| Compound | Symmetry | Case | Method | Remark | Result | measured |
|---|---|---|---|---|---|---|
| cubic Mo | Im-3m, no. 229 | - | PBE | - | electronic density of states near the Fermi level (within about 0.4 eV) 0.654 states/eV per atom; Drude plasma energy ħω_p averaged over directions 8.552 eV; orientationally averaged ρλ figure of merit 6.055 10⁻¹⁶ Ω m² | plasma energy 5.78 eV (from infrared Drude fit, optical); Mo (Im-3m): product of resistivity and mean free path 6.2 10⁻¹⁶ Ω m² (film, 295 K, by Fuchs' model, Fuchs-Sondheimer fit of resistivity against thickness) |
| β-Si₃N₄ | - | (0001) slab, slab thickness = 4.4 Å | PBE | - | calculated lowest direct band-gap energy E_dir 1.307 eV | bulk Si3N4 (cubic spinel, Fd-3m): band gap 4.8 eV (powder, soft X-ray absorption and emission spectroscopy) |
| cubic CuAu₃Ag₂Sn₂ | Pn-3m, no. 224 | - | PBEsol | doubtful: the cell and its end members may not have kept one structure | ΔH_mix relative to Cu₂AgSn (Fm-3m) and Au₂AgSn (Fm-3m) 27.38 meV atom⁻¹ | - |
| rhombohedral Ge₃Si₃N₈ | R3, no. 146 | neutral Si on the Ge site, 28-atom cell, chemical potentials of the pure elements | PBEsol | - | energy of formation -2.44 eV | - |
| Hf2Sn2Te3SSe4 | - | sheet | RPBE | doubtful | work function 5.64 eV | - |
| zinc-blende CdS | F-43m | - | revPBE | - | volume 26.6 Å³/atom | volume 24.81 Å³/atom (diffraction) |
| monoclinic Mg₄ZnO₅ | C2/m, no. 12 | - | PBEsol | - | lattice parameter along the a axis 9.900 Å; unit-cell parameter b 2.989 Å; unit-cell parameter c 7.312 Å | - |
| trigonal TaW₃Se₄Te₄ | P3m1, no. 156 | - | optB88-vdW | - | electronic density of states near the Fermi level (within about 0.4 eV) 0.221 states/eV per atom | - |
| rhombohedral Cu₃Zn | R-3m, no. 166 | (11-20) slab, slab thickness = 3.8 Å | LDA | - | surface energy per unit area 1.85 J/m2 | - |
| hexagonal MgMn₆SnGe₅ | P-6m2, no. 187 | - | r2SCAN+rVV10 | - | magnetic moment per atom 1.14 μB per atom | - |
| rhombohedral NaYO₂ | R-3m, no. 166 | - | HSE06@PBE | - | calculated lowest direct band-gap energy E_dir 5.875 eV | - |
| tetragonal NaLiBa₂H₆ | I4/mmm, no. 139 | - | SevenNet-l3i5 (machine-learned potential) | - | volume 13.9 Å³/atom | - |
| tetragonal AgInTe₂ | P-4m2, no. 115 | - | r2SCANh | - | calculated bandgap energy 0.75 eV | AgInTe2 (I-42d): band gap 0.99 eV (300 K, indirect, absorption) |
| tetragonal SiO₂ | I4₁/amd, no. 141 | Ag replacing Si, 1 out of 10 | B3LYP | - | calculated largest energy gap near the Fermi level 4.599 eV; calculated electronic gap between occupied and empty levels 2.319 eV; total magnetic moment per cell 1 μB; maximum local spin moment 0.384 μB | SiO2 (P3221): optical gap 8.5 eV (the onset of absorption, not the exciton's peak, at 80 K, by optical absorption, on a single crystal) |
| Zr2N | P42/mnm | O substituting for N, 12.5% O | PBEsol | - | electronic density of states near the Fermi level (within about 0.4 eV) 0.511 states/eV per atom | - |
| rhombohedral Sc₂CSe | R3m, no. 160 | (11-20) slab, slab thickness = 9.5 Å | r2SCAN | - | calculated bandgap energy 1.01 eV | - |